formula  space group  system  functional  remark  result  experimental value
monoclinic Sr2N2Cl  C2/c, monoclinic  -  r²SCAN  -  unit-cell parameter a 14.65 Å; lattice constant b 4.105 Å; lattice parameter c 6.781 Å; ρ_calc 3.979 g/cm3; mean NN distance 2.086 Å; ∠(a, c) of the conventional cell 102.4 degrees  -
tetragonal ordered Mg0.2Cd0.8Se  I-4, tetragonal  -  PET-OMAD-S+D3(BJ) (machine-learned potential)  -  enthalpy of formation -0.62 eV per atom  -
monoclinic ordered In0.5Ga0.5Y2N3  Cm, monoclinic  -  GW (G0W0@r²SCAN)  -  calculated minimum direct band gap 1.923 eV  -
SnGeSi4  I-4m2  -  PET-OMAD-S (machine-learned potential)  -  lowest optical-branch frequency at the BZ center (negative for an imaginary mode) 70.61 cm-1; lattice thermal conductivity (κxx + κyy + κzz)/3 at 300 K 27.80 W/mK; κL (⊥ c, 300 K) 32.05 W/mK; lattice contribution to the c-axis thermal conductivity at 300 K 19.29 W/mK; κl,avg (300 K, no isotope scattering) 30.51 W/mK  -
tetragonal CaTa2O6  P4/mmm, tetragonal  -  MACE-MPA-0 (machine-learned potential)  -  volume per atom 13.8 Å3/atom  CaTa2O6 (Pnma): volume 12.41 Å³/atom (diffraction)
rhombohedral ordered Ga0.875Al0.125N  R3m, rhombohedral  -  r²SCANh  -  calculated band gap 3.07 eV  -
tetragonal Al2BP2As  I-4m2, tetragonal  uniaxially strained by +1% along [100]  WC  -  calculated minimum direct band gap 0.725 eV  -
orthorhombic TiGeSi  Cmmm, orthorhombic  -  HISS+SOC  -  DOS within ~0.2 eV of EF 0.428 states/eV per atom  -
tetragonal LiYSe2  I41/amd, tetragonal  -  r²SCANh  -  calculated band gap 2.55 eV  -
trigonal Cd3Hg3Se5Te  P3m1, trigonal  -  Stillinger-Weber (force field)  -  volume per atom 28.8 Å3/atom  -
tetragonal AlYSn2  I4/mmm, tetragonal  in the unit cell of MgYSn2  PET-OMat-S (machine-learned potential)  without LO-TO splitting  highest Γ-point phonon frequency 186 cm-1  -
cubic HfOs4Pt  F-43m, cubic  -  SevenNet-l3i5 (machine-learned potential)  -  lowest optical-branch frequency at the BZ center (negative for an imaginary mode) -58.32 cm-1  -
trigonal NbTi5C6  P-3m1, trigonal  uniaxially strained by -1.5% along [0001]  GGA-PBEsol  -  DOS within ~0.4 eV of EF 0.218 states/eV per atom; E_strained − E_unstrained 3.107 meV/atom; applied uniaxial stress (σ > 0 for tension) -6.629 GPa  -
cubic TiCu2Ga  Fm-3m, cubic  -  r²SCAN  -  DOS within ~0.2 eV of EF 0.390 states/eV per atom; mean magnitude of the group velocity on the Fermi surface 5.340 10⁵ m/s; Drude ħω_p (rms average over x, y and z) 4.849 eV; direction-averaged ρλ 11.53 10⁻¹⁶ Ω m²  -
TlCdBiCl6  P312  -  GGA-PBEsol  without LO-TO splitting  highest Γ-point phonon frequency 245 cm-1  -
monoclinic IrSnSe4  C2/m, monoclinic  (100) biaxial strain, ε = +1.6%  rVV10  -  volume per atom 24.9 Å3/atom  -
tetragonal ordered Ba0.5Ca0.5Te  P4/mmm, tetragonal  in the unit cell of SrCaTe2  r²SCAN0  -  calculated band gap 2.95 eV  -
hexagonal YMoB4  P6/mmm, hexagonal  -  r²SCAN  -  product of resistivity and electron mean free path along the c direction 14.79 10⁻¹⁶ Ω m²  -
tetragonal Ag2PdSn  P4/mmm, tetragonal  -  DFT-LDA  doubtful: the cell and its end members may not have kept one structure  formation energy referenced to the Pm-3m phases of Pd3Sn and Ag3Sn -3.481 meV/atom  -
monoclinic InGa3As3N  Pm, monoclinic  uniaxially strained by +3.6% along [001], zero transverse strain  GGA-PBEsol  -  lowest optical-branch frequency at the BZ center (negative for an imaginary mode) 54.11 cm-1  -
monoclinic GeSi3C3Sn  Cm, monoclinic  -  r²SCAN+SOC  doubtful: the gap is so narrow that the bands may be inverted  hole effective mass (harmonic mean over directions) 0.309 m₀  -
rhombohedral Ga4AlN2As3  R3m, rhombohedral  -  DFT-LDA  doubtful: it includes the strain energy of another functional's geometry  enthalpy of formation -0.27 eV per atom  -
orthorhombic Mo4N3  Cmmm, orthorhombic  -  PET-OMAD-S (machine-learned potential)  -  bulk modulus B0 335 GPa  -
orthorhombic Cu3In4  Cmmm, orthorhombic  in the unit cell of Rh3In4  LDA (VWN)  -  DOS within ~0.2 eV of EF 0.337 states/eV per atom  -
2H-VTe2  -  -  r²SCAN+rVV10+SOC  -  DOS within ~0.2 eV of EF 0.164 states/eV per atom; maximum site-projected spin moment 1.236 Bohr magnetons; largest single-atom μ_orb (magnitude) 0.011 Bohr magnetons  -
HfTiTaPd  P4mm  -  GGA-PBEsol  -  enthalpy of formation -0.33 eV per atom  -
tetragonal ZrAgSn  I4mm, tetragonal  in the unit cell of ZrAgAl  r²SCAN+D3(BJ)-ATM  -  DOS within ~0.2 eV of EF 0.487 states/eV per atom; mean magnitude of the group velocity on the Fermi surface 5.177 10⁵ m/s; Drude ħω_p (rms average over x, y and z) 4.787 eV; free-carrier plasma energy in the ab plane 5.326 eV; c-axis unscreened plasma energy 3.468 eV; direction-averaged ρλ 12.79 10⁻¹⁶ Ω m²  -
tetragonal NbAg4  I4/m, tetragonal  under biaxial strain of -3% in the (001) plane, other dimensions fixed  PET-OMAD-S (machine-learned potential)  -  E_strained − E_unstrained 29.23 meV/atom; average in-plane normal stress (+ tensile, − compressive) -10.34 GPa  -
orthorhombic EuMnSbF  Pmmn, orthorhombic  at 3 GPa  HSE  -  calculated minimum direct band gap 1.123 eV; maximum site-projected spin moment 6.694 Bohr magnetons  -
D019 WCo3  P63/mmc  -  LDA+SOC  -  DOS within ~0.2 eV of EF 0.924 states/eV per atom; maximum site-projected spin moment 0.236 Bohr magnetons; largest single-atom μ_orb (magnitude) 0.009 Bohr magnetons  -
orthorhombic In2B2N3As  Pmm2, orthorhombic  -  HSE  -  lowest optical-branch frequency at the BZ center (negative for an imaginary mode) -267.5 cm-1  -
tetragonal ordered SrS0.5Se0.5  P4/mmm, tetragonal  -  B3PW91  -  calculated minimum direct band gap 3.664 eV  -